Calculated properties

CdMgSe2 (P-4m2), (100) in-plane biaxial strain of -0.75%; LDA; volume per atom 26.2 Å3/atom
zinc blende ZnS (F-43m), (110) in-plane biaxial strain of +1%; Stillinger-Weber (force field); volume per atom 19.9 Å3/atom [measured: unstrained ZnS (F-43m): volume = 19.09 Å³/atom (diffraction)]
HfAgBaNaSe4 (I-4); SevenNet-0 (machine-learned potential); volume per atom 29.8 Å3/atom
Ga4Al2P3As3 (P-4m2), +1.5% uniaxial strain along [100]; GGA-PBEsol; volume per atom 21.6 Å3/atom
Ta3ZrSi2 (Fmm2); GGA-PBEsol; volume per atom 16.5 Å3/atom
Ag2LaSrGe2 (P-3m1); GGA-PBEsol; volume per atom 23.8 Å3/atom
Rh3CoSi8 (P422); SevenNet-l3i5 (machine-learned potential); volume per atom 13.7 Å3/atom
WVNbTi (F-43m), (001) in-plane biaxial strain of -0.75%; r²SCAN; volume per atom 15.8 Å3/atom
L21 Ru2VSi; LAK (remark: not the ground state); volume per atom 13.3 Å3/atom
Ga2In3As5 (R3m), (0001) in-plane biaxial strain of +1.5%; SevenNet-l3i5 (machine-learned potential); volume per atom 27.9 Å3/atom
Pt3CuAl2 (P3m1); r²SCAN; volume per atom 14.7 Å3/atom
Ta3CN2 (Cm); r²SCAN; volume per atom 11.0 Å3/atom